First-principles data

- CsLaSn2O6 [P4/mmm]: r2SCAN+rVV10 mean electron mass 0.21 m_e
- Ti4CrCN4 [I4mm]: MS0 (remark: doubtful: it includes the strain energy of another functional's geometry) energy of formation -1.42 eV/atom
- ZrTa2Al4 [I4/mmm]: rSCAN volume 17.4 Å³/atom
- MoNiMn₂O₆ [R3, rhombohedral], P = 6 GPa: SOGGA11 density of states within about 0.2 eV of the Fermi level 0.543 states/eV per atom, spin polarisation near the Fermi level -41.90 %, largest spin moment on one atom 3.894 μB
- Rb3NiO2 [P42/mnm], spins alternating (001) planes: HSE net moment 0.00 μB/atom
- CrNb2CN2 [P-3m1]: LDA net moment 0.35 μB/atom
- AlSc₄AgSe₈ [P4̄2m, tetragonal], uniaxially strained by +1.2% along [100]: HSE calculated band gap 2.60 eV
- NiPtZr₂ [Amm2, orthorhombic]: GGA-PBEsol density of states within about 0.2 eV of the Fermi level 0.622 states/eV per atom, mean Fermi velocity 3.476 10⁵ m/s
- CdGe₃C₂ [P3m1, trigonal]: PET-OMat-S (machine-learned potential) shear modulus (Hill average) 37.35 GPa, Young's modulus (Hill average) 95.91 GPa, elastic constant C11 104.2 GPa, elastic constant C12 44.06 GPa, elastic constant C13 46.97 GPa, elastic constant C33 213.5 GPa
- Ag4Au5Pd [P2/m]: EAM (force field) volume 16.6 Å³/atom
- FeLa₂MgO₆ [C2/m, monoclinic], P = 6 GPa: GGA-PBEsol density of states within about 0.2 eV of the Fermi level 0.508 states/eV per atom, spin polarisation near the Fermi level -100 %, largest spin moment on one atom 1.645 μB
- Zr₃Hf₃GeSi₂ [P6̄2m, hexagonal]: HSE volume 19.5 Å³/atom
- In₂PdMg₅ [I4/mmm, tetragonal], (001) biaxial strain, ε_∥ = +1%, ε_⊥ = 0: r²SCAN energy relative to the unstrained cell 1.586 meV/atom, mean in-plane stress, positive in tension 1.294 GPa
- Al6Se5S [P3m1], at 2 GPa: revPBE0 calculated band gap 2.45 eV
- SnP₂O₆F₂ [P3̄, trigonal]: optPBE-vdW calculated smallest direct gap 4.907 eV
- Cr₄WZr [Pmma, orthorhombic]: GGA-PBEsol volume 13.6 Å³/atom
- BiSc₄S₃ [I4/mmm, tetragonal], under uniaxial strain of +2% in the [110] direction, other dimensions fixed: r²SCAN density of states within about 0.2 eV of the Fermi level 0.490 states/eV per atom, energy relative to the unstrained cell 3.417 meV/atom, uniaxial stress, positive in tension 2.775 GPa
- hcp ruthenium [P6₃/mmc, hexagonal], (0001) biaxial strain, ε_∥ = +1.6%, ε_⊥ = 0: sX-LDA calculated band gap 0.00 eV; vs measured: unstrained Ru (hexagonal, P63/mmc): band gap = 0 eV (a metal, no gap)
- Sr₄GeS₅ [I4/m, tetragonal]: HSE density 3.706 g/cm³, mean distance to the nearest neighbour 2.895 Å, lattice constant a 9.379 Å, lattice constant c 5.942 Å, mean distance from the Ge site to its 6 nearest neighbours 2.889 Å
- WMoBa₆O₁₂ [R3̄, rhombohedral], +2% isotropic strain within the (101̄0) plane: HSE volume 18.7 Å³/atom
- KAlSiO4 [I-4], -1.5% biaxial strain in the (001) plane: PET-MAD-S 1.6 (machine-learned potential) volume 15.1 Å³/atom; vs measured: unstrained KAlSiO4 (P63): volume = 14.35 Å³/atom (diffraction)
- A15 Nb3Al [Pm-3n]: WC volume 17.2 Å³/atom
- ScSiO [R3̄m, rhombohedral], in the unit cell of YSiO: mBJ onset of strong absorption (10 per μm) 1.449 eV, reflectance at 589 nm 36.93 %, refractive index at 589 nm 3.646, extinction coefficient at 589 nm 1.240, refractive index at 193 nm 1.972, extinction coefficient at 193 nm 1.885
- copper metavanadate [P1̄, triclinic], uniaxially strained by +1% along [001]: r²SCAN (remark: doubtful) hole mass (harmonic mean over directions) 3.877 m_e
- TiNiAgAl [F-43m]: vdW-DF-cx density of states within about 0.2 eV of the Fermi level 0.581 states/eV per atom, mean Fermi velocity 2.199 10⁵ m/s
- Ti4AlN4 [I4/m]: PBEsol+DMFT largest lasting moment of a d shell in the paramagnet 0.108 μB, largest instantaneous moment of a d shell 1.482 μB, mass enhancement of the quasiparticles 1.191
- GaPd₅ [Pmmn, orthorhombic]: GGA-PBEsol bulk modulus 196 GPa
- Ga₂IrBa [Cmmm, orthorhombic]: SevenNet-0 (machine-learned potential) lowest optical phonon at the zone centre (negative if imaginary) 23.10 cm⁻¹
- C₁₀H₁₄O₄Pt [P1̄, triclinic], P = 4 GPa: mBJ (remark: doubtful) hole mass (harmonic mean over directions) 1.724 m_e
- RuLuCa₂O₆ [P4/mmm, tetragonal]: SevenNet-l3i5 (machine-learned potential) lowest optical phonon at the zone centre (negative if imaginary) -216.1 cm⁻¹
- Nb2CN [P-3m1]: r²SCAN volume 10.9 Å³/atom
- Cu3CaTe4 [P-43m]: LDA energy of formation -0.16 eV/atom